DFT results

Crystal & Space group & System & Method & Remark & Highest phonon wavenumber at q = 0 (without LO–TO splitting) [cm-1] & measured \\
\hline
BiSeBr & P2$_1$/m & at the lattice parameters of BiTeBr & DFT (LDA) & without LO-TO splitting & 175 & BiSeBr (Pnma): highest zone-centre phonon 180 cm⁻¹ (film, Raman) \\
Zr2CuSn & P4/mmm & on the lattice of Ti2CuSn & HSE12s & without LO-TO splitting & 304 & - \\
ordered ZnS$_{0.8}$Te$_{0.2}$ & I$\bar{4}$ & - & DFT (PBEsol) & without LO-TO splitting & 326 & - \\
MoNi$_2$Al & P4/mmm & [110]–[001] shear strain: +1.5% & DFT (r2SCAN) & without LO-TO splitting & 338 & - \\
CsKH$_2$I$_4$ & I422 & at 2 GPa & CHGNet 0.3.0 (machine-learned potential) & without LO-TO splitting & 315 & - \\
Ga$_5$N$_2$As$_3$ & R3m & at 3 GPa & PET-OMat-S (machine-learned potential) & without LO-TO splitting & 594 & - \\
Sr$_2$AgHg & Amm2 & - & rev-vdW-DF2 & without LO-TO splitting & 117 & - \\
SnTe2 & P-3m1 & - & rVV10 & without LO-TO splitting & 129 & - \\